Computed values

According to r2SCAN+rVV10, tetragonal RuNdSi (P4/nmm, tetragonal) has a volume of 20.3 Å3/atom. In the lab, it shows a volume of 19.98 Å³/atom (diffraction).
At the DFT-r2SCAN level, orthorhombic Co₂ScSi (Cmcm, orthorhombic) shows a magnetization M of 0.00 μB per atom.
At the DFT-HSE06 level, LiGaSe2 (Pmc21) shows a theoretical smallest direct gap of 2.46 eV. When LiGaSe2 (Pna21) is measured, the band gap is 3.65 eV (single crystal, 298 K).
According to DFT-HSE06, orthorhombic Zn₃O₂H₂Se₂ (Fdd2, orthorhombic) has a theoretical smallest direct gap of 1.90 eV and a theoretical energy gap including spin-orbit interaction of 1.78 eV.
According to DFT-r2SCAN, tetragonal Pt₃Ru₄ (001) (I4/mmm, tetragonal) has a surface energy per unit area of 1.77 J/m².
At the DFT-r2SCAN level, Ta12Au6N5 (C2/m) shows a volume of 14.9 Å3/atom.
At the r2SCAN+rVV10 level, orthorhombic MoNb₅Te₄ (Cmmm, orthorhombic) shows a G-modulus of 33 GPa and a Young's modulus of 85 GPa.
According to r2SCANh, triclinic Al₁₅Ag₁₆SbSe₂₄S₈ (P1, triclinic) has a magnetization M of 0.00 μB per atom.
According to r2SCAN, against HSE06's band edges, a H interstitial in monoclinic Ta₂SiO₇ (C2/c, monoclinic) has a donor CTL below the CB minimum of 0.71 eV, an acceptor transition level relative to the valence band maximum of 4.43 eV, a distance of the deepest charge transition level from the closer band edge of 0.71 eV and a defect formation energy of the +1 hydrogen interstitial at the valence band edge with respect to gaseous H₂ of -2.58 eV.
At the r2SCAN+rVV10 level, orthorhombic HgBaSe₂ (100) (Pca2₁, orthorhombic) shows a surface energy per unit area of 0.49 J/m².
According to r2SCAN+rVV10, hexagonal GeNb₃S₆ (P6₃/mcm, hexagonal) has a volume of 19.5 Å3/atom. Measurements on it find a volume of 19.47 Å³/atom (diffraction).
At the DFT-r2SCAN level, Rh (P63/mmc) shows a formation energy of 0.02 eV atom⁻¹.
According to DFT-r2SCAN, Fe3Ni6H8 (C2/m) has a crystallographic density D_x of 5.84 g/cc, an energy relative to competing phases of 202 meV per atom, a cohesive energy per atom of 3.43 eV atom⁻¹ and a N(E_F) of 0.43 per eV per atom.
At the DFT-r2SCAN level, orthorhombic ordered Ba₁.₅Sr₀.₅Ge (Pmc2₁, orthorhombic) shows a magnetization M of 0.00 μB per atom.
At the r2SCAN+rVV10 level, tetragonal Ba₃Ge₄Te (I4/mcm, tetragonal) shows a formation energy of -0.98 eV atom⁻¹.
At the DFT-r2SCAN level, tetragonal Ni₅GeB₂ (I4/mcm, tetragonal) shows a magnetization M of 0.00 μB per atom.